Simulation summary

C28H14Cl2N4 in P-1 (+2.25% biaxial strain in the (001) plane) was studied in vdW-DF2, where its volume equals 11.4 Å^3/atom. Measurements on unstrained C28H14Cl2N4 (P-1) find a volume of 11.19 Å³/atom (274 K, diffraction).

Within DFT-PBEsol, intermetallic Nb3W3Ga2 in R32 (+1% biaxial strain in the (11-20) plane) is found to have a volume of 16.1 Å^3/atom.

Within DFT-PBEsol, barium cobalt zinc nitride (Ba2CoZnN) in P4/mmm is found to have a volume of 22.7 Å^3/atom.

ordered Sc2Te0.5Se2.5 in C2 (+1.2% uniaxial strain along [100]) was studied in DFT-PBEsol, where its volume equals 24.6 Å^3/atom.

Cd2 Ge1 O6 Si1 in R-3 (R-3 order with 0% unlike pairs) was studied in DFT-PBEsol, where its volume equals 10.9 Å^3/atom.

intermetallic RuIn3 in P42/mnm (-0.5% uniaxial strain along [100]) was studied in hybrid DFT (HSE06), where its volume equals 22.3 Å^3/atom.

Within WC, manganese platinum phosphide (MnPtP) in P4/nmm is found to have a volume of 13.7 Å^3/atom.

Within HSE06+D3(BJ), Re2 S7 Te1 Ti2 in Pm is found to have a volume of 17.6 Å^3/atom.

N4 S3 Se1 Sr10 in P1 was studied in hybrid DFT (HSE06), where its volume equals 25.4 Å^3/atom.

intermetallic MoPt3Cu2 in P4/mmm was studied in r²SCAN-L, where its volume equals 14.3 Å^3/atom.

Hg1 Se7 Te1 Zn7 in P3m1 (-1% uniaxial strain along [0001]) was studied in PET-OMat-S (machine-learned potential), where its volume equals 25.1 Å^3/atom.

B1 O4 W1 in I-4 was studied in r²SCAN+rVV10, where its volume equals 14.7 Å^3/atom.

Hg1 Mg1 P4 Si2 in I-4 was studied in DFT-PBEsol, where its volume equals 20.8 Å^3/atom.

Within DFT (r2SCAN), Cr2 Ge1 Mn1 S6 in R3 (R3 order with 75% unlike pairs) is found to have a volume of 17.9 Å^3/atom.

Within DFT-PBEsol, CrInAl2 in I4/mmm is found to have a volume of 16.0 Å^3/atom.

cobalt nickel silicide (CoNiSi) in P63/mmc was studied in DFT-PBEsol, where its volume equals 10.5 Å^3/atom.

Within DFT (r2SCAN), Ge1 O8 Pb1 Zn4 in C2/m is found to have a volume of 11.4 Å^3/atom.

Au3VSSe3 in R3m was studied in PET-OMat-S+D3(BJ) (machine-learned potential), where its volume equals 25.9 Å^3/atom.

ordered V3Te0.5Se0.5 in P-3 was studied in MACE-MPA-0 (machine-learned potential), where its volume equals 13.9 Å^3/atom.

Within BEEF-vdW, RuPt4NiSi4 in Amm2 is found to have a volume of 14.6 Å^3/atom.

Within DFT (r2SCAN), hafnium titanium nickel germanide (Hf2TiNi4Ge4) in Immm (-0.8% uniaxial strain along [010]) is found to have a volume of 14.3 Å^3/atom.

Ge5 Se3 Sn2 Te4 in Cm was studied in DFT (r2SCAN), where its volume equals 28.4 Å^3/atom.

C5H5N3O in P-1 was studied in r²SCAN+D3(BJ), where its volume equals 9.3 Å^3/atom. Experiment gives C5H5N3O (P-1) a volume of 9.62 Å³/atom (122 K, diffraction).

Li2 Se1 Ta2 Te3 in P3m1 (at 2 GPa) was studied in r²SCAN0, where its volume equals 20.4 Å^3/atom.

Within DFT-PBEsol, As1 La1 Se1 Sr1 in R3m is found to have a volume of 29.4 Å^3/atom.

C5H4N2O2 in P21/m (-2% uniaxial strain along [010]) was studied in HSE06+D3, where its volume equals 9.7 Å^3/atom. In the lab, unstrained C5H4N2O2 (P21/m) shows a volume of 10.17 Å³/atom (293 K, diffraction).

Within r²SCAN+D3(BJ), Se2 Te1 in C2 is found to have a volume of 28.9 Å^3/atom.

Within MS0, K2NiF4-type Ca2GeO4 in I4/mmm is found to have a volume of 11.8 Å^3/atom. When Ca2GeO4 (Pnma) is measured, the volume is 14.46 Å³/atom (295 K, diffraction).

C1 Ga2 Sc4 in I4/mmm was studied in vdW-DF-cx, where its volume equals 19.1 Å^3/atom.

Cd6 Hg2 S7 Se1 in P3m1 (-1% biaxial strain in the (11-20) plane) was studied in DFT (r2SCAN), where its volume equals 25.8 Å^3/atom.

rubidium zirconium titanium arsenide (Rb4ZrTiAs4) in I222 was studied in DFT-PBEsol, where its volume equals 34.5 Å^3/atom.

Within DFT-PBEsol, cesium cadmium lead oxide (Cs2CdPbO4) in P2/m is found to have a volume of 17.6 Å^3/atom.